Calculated properties

1. ordered Cd0.5Zn0.5Se (space group P3m1, #156): DFT (PBEsol) lowest optical phonon at the zone centre (negative if imaginary) 38.90 cm⁻¹
2. IrAu (space group Pm-3m, #221): r2SCAN meta-GGA calculated band gap 0.00 eV
3. HfVO4 (space group I41md, #109): SevenNet-l3i5 (machine-learned potential) volume 11.6 Å³/atom
4. Li4Nb3V5O16 (space group Cm): PBE+U energy of formation -2.64 eV/atom
5. cubic double perovskite Cs2InSbBr6: PET-OMat-S (machine-learned potential) volume 41.6 Å³/atom
6. WMoSe4 (space group Cc): GFN1-xTB (tight binding) (remark: doubtful: it relaxed to a cell whose proportions differ from the given one's by over 8%) calculated smallest direct gap 1.424 eV; vs experiment: WMoSe4 (alloy, P63/mmc): smallest direct gap 1.56 eV (optical absorption at room temperature)
7. CsAgO (space group I4/mmm, #139): DFT (PBE) calculated smallest direct gap 1.458 eV
8. vanadium nitride (space group Fm-3m, #225), on the lattice of NbN: DFT (PBEsol) mean distance to the nearest neighbour 2.189 Å, mean distance from the V site to its 6 nearest neighbours 2.189 Å
9. ordered Zr0.5Ti0.5N (space group C2/m, #12), R-3m order: DFT (PBEsol) volume 10.6 Å³/atom
10. BaZrTe3 (space group P63/mmc, #194): PET-MAD-S 1.6 (machine-learned potential) volume 34.8 Å³/atom
11. Cd4SSeTe2 (space group P3m1, #156): DFT-LDA (remark: doubtful: the gap is so narrow that the bands may be crossed or inverted) calculated band gap 0.12 eV
12. La2TiN2S2 (space group P-6m2, #187): PET-MAD-S 1.6 (machine-learned potential) (remark: without LO-TO splitting) top optical phonon 487 cm-1